Calculated properties

Task: estimate the MACE-MPA-0 (machine-learned potential) result for tetragonal CoFe4Sn4 in I4/m.
Answer: average volume per atom 18.1 Å3/atom

Q: What does rev-vdW-DF2 give for monoclinic AlInSc2Se6 in Cm?
A: The average volume per atom is 24.6 Å3/atom.

Task: estimate the GGA-PBEsol result for Ba2MnP2O8 in C2/m (-1.6% biaxial strain in the (001) plane).
Answer: average volume per atom 15.8 Å3/atom
As measured, unstrained Ba2MnP2O8 (P21/c) has a volume of 14.89 Å³/atom (diffraction).

Q: What does GGA-PBEsol give for orthorhombic GeSn3Te4 in Pmmm?
A: The average volume per atom is 29.6 Å3/atom.

Task: estimate the GGA-PBEsol result for In2SnGeGa2Te6 in Amm2.
Answer: average volume per atom 27.5 Å3/atom

Q: What does GGA-PBEsol give for orthorhombic CoHfSi in Pnma?
A: The average volume per atom is 14.0 Å3/atom.

Q: What does GGA-PBEsol give for tetragonal GeHf2SiV2 in I4mm?
A: The average volume per atom is 15.9 Å3/atom.

Q: What does GGA-PBEsol give for Hf6CN2 in P-31m (-0.5% biaxial strain in the (10-10) plane)?
A: The average volume per atom is 15.3 Å3/atom.

Task: estimate the r²SCAN result for hexagonal B2In in P6/mmm.
Answer: average volume per atom 11.7 Å3/atom

Task: estimate the GGA-PBEsol result for trigonal Al2Ba2Se9SnSr in P-3m1.
Answer: average volume per atom 26.1 Å3/atom

Task: estimate the GGA-PBEsol result for Fe2Pt2Pd5 in C2/m (spins alternating (110) planes).
Answer: average volume per atom 14.1 Å3/atom

Q: What does GGA-PBEsol give for trigonal CuMnNaSeTe in P3m1?
A: The average volume per atom is 22.3 Å3/atom.

Task: estimate the r2SCAN+rVV10 result for cubic Ba2O6TiW in Fm-3m.
Answer: average volume per atom 12.9 Å3/atom

Q: What does HSE give for monoclinic AsB2Sb in Cm?
A: The average volume per atom is 15.7 Å3/atom.

Task: estimate the GGA-PBEsol result for hexagonal CaIrO3 in P6322 (pressurized to 4 GPa).
Answer: average volume per atom 12.9 Å3/atom
In the lab, CaIrO3 (Cmcm) at ambient pressure shows a volume of 11.34 Å³/atom (diffraction).

Task: estimate the r²SCAN result for hexagonal Ge2Ir3Pt in P-6m2.
Answer: average volume per atom 14.6 Å3/atom

Task: estimate the r2SCAN+D3(BJ) result for monoclinic C8H4Cl2N2 in C2/c.
Answer: average volume per atom 12.0 Å3/atom
As measured, C8H4Cl2N2 (C2/c) has a volume of 12.25 Å³/atom (120 K, diffraction).

Q: What does EAM (force field) give for TaNi7 in Fm-3m (-3% uniaxial strain along [110])?
A: The average volume per atom is 11.3 Å3/atom.

Q: What does r2SCANh give for tetragonal AsBa2H in P4/nmm?
A: The average volume per atom is 28.7 Å3/atom.

Task: estimate the PET-MAD-S 1.6 (machine-learned potential) result for rhombohedral C3N4Zr7 in R-3m (uniaxial strain ∥ [11-20]: -1%).
Answer: average volume per atom 12.5 Å3/atom

Task: estimate the BLYP result for cubic IrSn2 in Fm-3m ((001) plane strained biaxially by +1.6%).
Answer: average volume per atom 24.2 Å3/atom
Experiment gives unstrained IrSn2 (Fm-3m) a volume of 21.22 Å³/atom (diffraction).

Q: What does GGA-PBEsol give for La2ScInO6 in P21/c?
A: The average volume per atom is 13.5 Å3/atom.

Q: What does HSE give for C14 Laves phase Cr2Ti?
A: The average volume per atom is 13.0 Å3/atom.
When it is measured, the volume is 14.05 Å³/atom (diffraction).

Task: estimate the PET-OMAD-S (machine-learned potential) result for orthorhombic CaO4Sc2 in Pnma.
Answer: average volume per atom 11.5 Å3/atom
As measured, it has a volume of 12.20 Å³/atom (diffraction).